Calculated properties

LDA run on MnCo₃ (#221) (remark: doubtful) finished: magnetic moment = 0.35 μ_B/atom [experiment: Co0.75Mn0.25 (alloy, Fm-3m): saturation moment per atom 0.5 μB (magnetisation)]
r²SCAN run on TiVSi₄ (#22), under biaxial strain of -1% in the (100) plane finished: DOS near EF (about ±0.2 eV) = 0.292 states/eV per atom, E(ε) − E(0) = 3.612 meV/atom, mean biaxial stress (tension positive) = -4.413 GPa